Task: estimate the DFT (PBEsol) result for rhombohedral Ti4C3 (R-3m).
Answer: cell volume per atom 12.3 Å^3/atom

Q: What does HSEsol give for orthorhombic strontium titanium trioxide (Amm2) (-2% biaxial strain parallel to (010))?
A: The calculated minimum direct band gap is 3.905 eV.
Experimentally, unstrained SrTiO3 (Pm-3m) has a smallest direct gap of 3.74 eV (photoelectrolysis quantum efficiency).

Task: estimate the DFT-LDA result for wurtzite CdTe (P63mc).
Answer: cell volume per atom 33.1 Å^3/atom
In the lab, CdTe (F-43m) shows a volume of 34.01 Å³/atom (diffraction).

Q: What does r2SCAN meta-GGA give for trigonal PdAu3In (P3m1)?
A: The cell volume per atom is 19.8 Å^3/atom.

Q: What does r2SCAN meta-GGA give for trigonal HfZrTiN3 (P3m1) ((0001)-plane biaxial strain: +2.4%, cell clamped out of plane)?
A: The average nearest-neighbor distance ⟨dNN⟩ is 2.235 Å, the d_min(N–first shell) is 2.191 Å and the distance from N to its farthest first-shell neighbor is 2.352 Å.

Task: estimate the r2SCAN meta-GGA result for trigonal CrFeAs2 (P-3m1) (+1.5% biaxial strain parallel to (0001)).
Answer: calculated band gap 0.00 eV

Q: What does rev-vdW-DF2 give for WMoP2I2 (P-6m2)?
A: The density of electronic states g(E) within roughly 0.2 eV on either side of the Fermi level is 0.681 states/eV per atom.

Q: What does DFT (PBEsol) give for alpha-strontium disilicide?
A: The K0 is 63 GPa.
As measured, it has a bulk modulus of 50.3 GPa (SrSi2 type).

Q: What does PET-MAD-S 1.6 (machine-learned potential) give for orthorhombic In3PAsSb (Imm2)?
A: The elastic-constant Debye temperature TD is 233.2 K.

Task: estimate the PET-MAD-S 1.6 (machine-learned potential) result for tetragonal Mg2B (P42/mnm).
Answer: K0 58 GPa

Q: What does DFT-LDA give for orthorhombic Pb2SnTiO6 (Pmm2) (-1.6% biaxial strain parallel to (001))?
A: The average electron effective mass is 0.75 m₀.

Task: estimate the DFT (PBEsol) result for SnGe3Si2N8 (Pm) (remark: doubtful).
Answer: direction-averaged hole mass mh (harmonic mean) 1.835 m₀

Task: estimate the DFT-LDA result for Ta2AsP (Imm2).
Answer: density of electronic states g(E) within roughly 0.2 eV on either side of the Fermi level 0.144 states/eV per atom

Q: What does DFT (PBE) give for cubic PbZrO3 (Pm-3m)?
A: The cell volume per atom is 14.7 Å^3/atom.
When PbZrO3 (Pbam) is measured, the volume is 14.25 Å³/atom (300 K, diffraction).

Q: What does DFT (PBE) give for tetragonal lead(II) titanate (P4mm) (uniaxial strain ∥ [001]: +3.6%)?
A: The lattice parameter along the a axis is 3.814 Å, the lattice parameter c is 4.937 Å, the calculated density is 7.008 g cm⁻³, the average nearest-neighbor distance ⟨dNN⟩ is 1.989 Å, the d_min(Ti–first shell) is 1.741 Å and the distance from Ti to its farthest first-shell neighbor is 1.741 Å.
When unstrained PbTiO3 (P4mm) is measured, the density is 7.9 g/cm³ (single crystal). When unstrained PbTiO3 (tetragonal perovskite, P4mm) is measured, a = 3.9 Å (ceramic, 300 K, powder XRD).

Task: estimate the mBJ result for trigonal CdZnSSe (P3m1).
Answer: calculated band gap 2.10 eV
As measured, Cd0.5Zn0.5S0.5Se0.5 (wurtzite, P63mc) has a band gap of 2.45 eV (film, 300 K, optical transmission).